DFT results

Task: estimate the r2SCAN+D3(BJ) result for WHfS3Te in #156 (at 1.5 GPa).
Answer: cell volume per atom 21.0 Å³/atom

When SiO2 (P42/mnm) is measured, the volume is 7.75 Å³/atom (diffraction).
Q: What does PBEsol give for stishovite (SiO2) in #136?
A: The cell volume per atom is 8.0 Å³/atom.

Q: What does PBE+U give for the rubidium mercury cobalt fluoride RbHg3CoF9 in #188?
A: The cell volume per atom is 19.9 Å³/atom.

Q: What does PET-OMat-S (machine-learned potential) give for the hafnium titanium selenide HfTi3Se8 in #115 (at 1 GPa)?
A: The cell volume per atom is 22.1 Å³/atom.

Task: estimate the PET-MAD-S 1.6 (machine-learned potential) result for Sc3YBN5 in #160.
Answer: cell volume per atom 10.8 Å³/atom

Task: estimate the PBEsol result for the hafnium silver germanide HfAgGe in #139.
Answer: cell volume per atom 17.6 Å³/atom

Q: What does PBE give for MgZn3O4 in I-42m (+1.5% biaxial strain in the (100) plane)?
A: The cell volume per atom is 12.4 Å³/atom.

Q: What does EAM (force field) give for intermetallic FePtPdNi in #10?
A: The cell volume per atom is 12.8 Å³/atom.

Measurements on unstrained HfSiO4 (I41/amd) find a volume of 10.73 Å³/atom (diffraction).
Q: What does SevenNet-0 (machine-learned potential) give for HfSiO4 in #46 ([100] axis strained uniaxially by +0.5%)?
A: The cell volume per atom is 25.5 Å³/atom.

Task: estimate the PBEsol result for the barium zirconium titanium oxide Ba2ZrTiO6 in #123 (-2.4% (100) biaxial strain).
Answer: cell volume per atom 13.2 Å³/atom

Measurements on unstrained H2CdO2 (Cm) find a volume of 9.85 Å³/atom (diffraction).
Q: What does MACE-MPA-0+D3(BJ) (machine-learned potential) give for brucite-type H2CdO2 ([0001] axis strained uniaxially by -1%)?
A: The cell volume per atom is 10.0 Å³/atom.

Task: estimate the r2SCAN result for Sn2SiGe3 in P3m1 (-1.5% biaxial strain in the (0001) plane).
Answer: cell volume per atom 25.6 Å³/atom

Task: estimate the WC result for the indium aluminum nitride InAlN2 in #160.
Answer: cell volume per atom 13.1 Å³/atom

Task: estimate the r2SCAN result for VNbC2 in P-6m2 (-3% biaxial strain in the (0001) plane).
Answer: cell volume per atom 9.7 Å³/atom

Q: What does PBE+D3 give for the indium gallium selenide InGaSe2 in #160?
A: The cell volume per atom is 27.5 Å³/atom.

Q: What does SevenNet-l3i5 (machine-learned potential) give for intermetallic SrMg4Zr in #187?
A: The cell volume per atom is 26.9 Å³/atom.